Calculated properties

Compound	Symmetry	Case	Theory	Remark	Theoretical band gap [eV]	observed
Ni$_{5}$Ir (10-10) surface	P-62m	15.0 Å thick film	DFT-HSE06	-	0.0	-
ReCsF$_{6}$ (11-20) surface	R-3	4.0 Å thick film	DFT-HSE06	-	2.1	-
MoV$_{2}$S$_{6}$	C2/m	-	PBEsol+DMFT	-	0.0	-
SnNiSc (110) surface	F-43m	10.8 Å thick film	DFT (LDA)	-	0.0	-
Al$_{3}$CoRu$_{2}$ (100) surface	P4/nmm	8.3 Å thick film	DFT-PBEsol	-	0.0	-
monoclinic Ca2RhGeSn	C2/m	(010)-oriented surface, slab thickness = 6.6 Å	r2SCAN+D3(BJ)	-	0.0	-
GaVO4	Cmcm	-	vdW-DF-C09	-	3.2	-
TiBaF$_{6}$	-	(11-20)-oriented slab, approximately 7 Å thick, with H on the outermost F sites	DFT-HSE06	-	4.4	-
Cu2HgSiSSe3	Cm	(010) surface, 4.0 Å film	HISS	-	2.5	-
HfPbO$_{3}$	R-3	-	HSE12s	-	3.9	HfPbO3 (perovskite, Pbam): band gap = 3.4 eV (optical measurement)
Cu$_{2}$LaF$_{6}$ (010) surface	C2/m	4.1 Å thick film	DFT-PBEsol	-	0.0	-
Pt$_{2}$FeV (100) surface	Pmmn	6.4 Å thick film	MVS	doubtful	0.0	-
Sc$_{3}$SeS$_{2}$	Immm	-	r2SCAN+SOC	-	0.0	-
Al$_{3}$Hf$_{2}$Sc	Imma	-	DFT-HSE06	-	0.0	-
Ta$_{2}$TiGe$_{2}$ (100) surface	P4/mbm	6.7 Å thick film	r2SCAN+SOC	-	0.0	-
Sn$_{2}$In$_{4}$Au$_{3}$ (100) surface	I-4m2	4.6 Å thick film	DFT-HSE06	-	0.0	-